{"formula": "lutetium orthotantalate", "sg": "P-4m2, no. 115", "experiment": "LuTaO4 (phase not stated): density 9.75 g/cm³", "xc": "GGA-PBEsol", "unit-cell edge length a [Å]": 3.538, "lattice constant c [Å]": 5.297, "crystal density [g/cc]": 10.51, "average distance from each atom to its closest neighbor [Å]": 2.073, "minimum distance from Ta to any other atom [Å]": 2.008}
{"formula": "Mn2CuCoGe2", "sg": "P-6m2, no. 187", "case": "ε_[1-100] = +1.6%, uniaxial", "xc": "GGA-PBE", "unit-cell edge length a [Å]": 4.152, "lattice constant c [Å]": 5.260, "crystal density [g/cc]": 8.084, "average distance from each atom to its closest neighbor [Å]": 2.449, "d_min(Mn–first shell) [Å]": 2.593, "distance from manganese to the furthest atom in its first coordination sphere [Å]": 2.773}
{"formula": "ordered W0.25Mo0.75O3", "sg": "Pm, no. 6", "case": "-0.5% isotropic strain within the (001) plane", "xc": "rev-vdW-DF2", "unit-cell edge length a [Å]": 3.849, "lattice constant b [Å]": 3.703, "lattice constant c [Å]": 14.29, "crystal density [g/cc]": 5.413, "average distance from each atom to its closest neighbor [Å]": 1.777, "d_min(W–first shell) [Å]": 1.710}
{"formula": "TiMoGe2Si2", "sg": "C2", "case": "-1.2% biaxial strain in the (100) plane", "xc": "GGA-PBEsol", "unit-cell edge length a [Å]": 4.768, "lattice constant b [Å]": 8.271, "lattice constant c [Å]": 4.867, "crystal density [g/cc]": 6.771, "average distance from each atom to its closest neighbor [Å]": 2.533, "d_min(Ti–first shell) [Å]": 2.548}
{"formula": "CdTe5", "sg": "Pmna, no. 53", "case": "ε_[010] = -0.5%, uniaxial", "xc": "PBE+D3(BJ)", "unit-cell edge length a [Å]": 7.903, "lattice constant b [Å]": 6.087, "lattice constant c [Å]": 7.680, "crystal density [g/cc]": 6.746, "average distance from each atom to its closest neighbor [Å]": 3.006, "d_min(Cd–first shell) [Å]": 3.043}
{"formula": "HfSnSe4", "case": "2D sheet", "xc": "GGA-PBEsol", "unit-cell edge length a [Å]": 3.706, "lattice constant b [Å]": 6.648, "average distance from each atom to its closest neighbor [Å]": 2.673, "distance between the outermost atomic planes [Å]": 3.175}
{"formula": "FeB-type YNi", "case": "+0.75% isotropic strain within the (100) plane", "experiment": "YNi (Pnma): a = 7.156, b = 4.124, c = 5.515 Å (diffraction, on the paper's own axes)", "xc": "GGA-PBEsol", "unit-cell edge length a [Å]": 6.973, "lattice constant b [Å]": 4.097, "lattice constant c [Å]": 5.439, "crystal density [g/cc]": 6.309, "average distance from each atom to its closest neighbor [Å]": 2.671, "d_min(Ni–first shell) [Å]": 2.498}
{"formula": "Ga2NP", "sg": "P3m1, no. 156", "xc": "GGA-PBE", "unit-cell edge length a [Å]": 3.553, "lattice constant c [Å]": 5.900, "crystal density [g/cc]": 4.747, "average distance from each atom to its closest neighbor [Å]": 2.089}
{"formula": "Zn2SnGeO6", "sg": "R3, no. 146", "case": "+2.25% isotropic strain within the (0001) plane", "xc": "r²SCAN", "unit-cell edge length a [Å]": 5.274, "lattice constant c [Å]": 13.66, "crystal density [g/cc]": 6.332, "average distance from each atom to its closest neighbor [Å]": 1.966, "d_min(Sn–first shell) [Å]": 2.062, "distance from tin to the furthest atom in its first coordination sphere [Å]": 2.119}
{"formula": "Sr2ZrTiO6", "sg": "P4/mmm, no. 123", "case": "pressurized to 1.5 GPa", "xc": "GGA-PBE", "unit-cell edge length a [Å]": 5.708, "lattice constant c [Å]": 4.072, "crystal density [g/cc]": 5.136, "average distance from each atom to its closest neighbor [Å]": 2.159, "d_min(O–first shell) [Å]": 1.955, "distance from oxygen to the furthest atom in its first coordination sphere [Å]": 2.081}
{"formula": "1T'-TaTe2", "sg": "C2/m", "case": "+1.6% biaxial strain in the (001) plane", "experiment": "TaTe2 (C2/m): a = 14.76, b = 3.63, c = 9.32 Å (X-ray diffraction at room temperature, on the paper's own axes); unstrained TaTe2 (C2/m): density 9.4 g/cm³", "xc": "PBE+D3(BJ)", "unit-cell edge length a [Å]": 14.72, "lattice constant b [Å]": 3.663, "lattice constant c [Å]": 9.233, "crystal density [g/cc]": 9.324, "average distance from each atom to its closest neighbor [Å]": 2.746, "d_min(Te–first shell) [Å]": 2.673}
{"formula": "RuCoPdSi6", "sg": "I4mm, no. 107", "case": "+1.2% isotropic strain within the (110) plane", "xc": "GGA-PBE", "unit-cell edge length a [Å]": 3.828, "lattice constant c [Å]": 18.19, "crystal density [g/cc]": 5.423, "average distance from each atom to its closest neighbor [Å]": 2.388, "d_min(Ru–first shell) [Å]": 2.445, "distance from ruthenium to the furthest atom in its first coordination sphere [Å]": 2.480}
{"formula": "CSi2", "sg": "P-3m1", "case": "-0.75% uniaxial strain along [11-20]", "xc": "GGA-PBEsol", "unit-cell edge length a [Å]": 3.190, "lattice constant c [Å]": 8.661, "crystal density [g/cc]": 2.978, "average distance from each atom to its closest neighbor [Å]": 1.905, "d_min(C–first shell) [Å]": 1.892, "distance from carbon to the furthest atom in its first coordination sphere [Å]": 1.937}
{"formula": "Hf2VN3", "sg": "P2/m", "case": "+2.4% biaxial strain in the (001) plane", "xc": "GGA-PBEsol", "unit-cell edge length a [Å]": 5.531, "lattice constant b [Å]": 3.182, "lattice constant c [Å]": 7.436, "crystal density [g/cc]": 11.42, "average distance from each atom to its closest neighbor [Å]": 2.167, "d_min(Hf–first shell) [Å]": 2.118}
{"formula": "MgZnSe2", "sg": "P3m1", "xc": "GGA-PBE", "unit-cell edge length a [Å]": 4.147, "lattice constant c [Å]": 6.787, "crystal density [g/cc]": 4.069, "average distance from each atom to its closest neighbor [Å]": 2.513, "d_min(Se–first shell) [Å]": 2.486, "distance from selenium to the furthest atom in its first coordination sphere [Å]": 2.608}
{"formula": "Al3As2Sb", "sg": "P3m1", "xc": "GGA-PBE", "unit-cell edge length a [Å]": 4.171, "lattice constant c [Å]": 10.24, "crystal density [g/cc]": 3.796, "average distance from each atom to its closest neighbor [Å]": 2.516}